We ran PBE+D3(BJ) on a neutral sulfur-on-selenium antisite defect (site 2 of 2) in trigonal Pt3S2Se4 (space group P-3m1, No. 164) (cell size N_atoms = 36) and found that its DOS within ~0.4 eV of EF is 0.216 states/eV per atom.

When hexagonal MoSiC2 (11-20) (space group P63mc, No. 186) (6.2-Å-thick slab) is calculated with optB88-vdW (remark: doubtful: it includes the strain energy of another functional's geometry), the surface energy γ is 2.18 J/m^2.

When a (11-20)-oriented surface of trigonal tungsten molybdenum chromium nitride (WMo2CrN4) (space group P-3m1, No. 164) (4.2-Å-thick slab) is calculated with LDA (remark: doubtful), the surface energy γ is 2.91 J/m^2.

Measurements on NiSb2 (Pnnm) find a volume of 19.00 Å³/atom (diffraction). We ran PBE on nisbite (NiSb2) and found that its V/N is 21.6 Å3/atom.